DFT results

Compound  Space group  Theory  Calculated band gap [eV]  experiment
monoclinic Ba(C2H2O4)(C2O4)·2H2O  C2/c  HSE06  5.08  -
orthorhombic LuVO4 (lutetium orthovanadate)  Cmcm  HSE06  4.86  LuVO4 (I41/amd): band gap 3.8 eV (single crystal)
orthorhombic FeIr2Si  Cmcm  HSE06  0.00  -
monoclinic RbLiMoO4 (rubidium lithium molybdate)  Cc  HSE06  6.14  -
In4Se3S  Pmn21  r2SCAN+rVV10  0.98  -
rhombohedral InPd3Mg3  R-3m  r2SCAN  0.00  -
hexagonal CuSe2 (copper diselenide)  P63/mmc  HSE06  0.00  CuSe2 (Pa-3): band gap 0 eV (a metal, no gap)
LiLaOTe  P4/nmm  HSE06  2.94  -
tetragonal SnAu2SrGe  P4/nmm  HSE06  0.00  -
orthorhombic Ga2BaSb2  Pnma  HSE06  0.43  band gap 0.35 eV (orthorhombic, approximate)
trigonal PdMn2Rb3Cl9  P-3m1  HSE06  2.26  -
KAgP2O6  P21/c  r2SCAN  3.40  -
tetragonal HgCu2SiS4  I-42m  HSE06  1.56  -
orthorhombic InLuBa2Se5  Cmc21  HSE06  2.09  -
hexagonal In2PtZr6  P-62m  r2SCAN  0.00  -
monoclinic PuRbGeS3  P21/m  HSE06  1.42  -
monoclinic MnCoBr4  C2/m  HSE06  3.20  -
tetragonal SnNi4Sr2Sb3  P-4m2  r2SCAN  0.00  -
monoclinic RuRhCa2O6  P21/c  HSE06  1.19  -
hexagonal Cu3Pt2Ba  P6/mmm  r2SCAN  0.00  -
tetragonal K4H2S  I41/amd  HSE06  4.35  -
orthorhombic ULi4F8  Pnma  HSE06  3.52  -
cubic InAuHf  F-43m  HSE06  0.59  -
Mn3Fe2Si3  P63/mcm  r2SCAN  0.00  -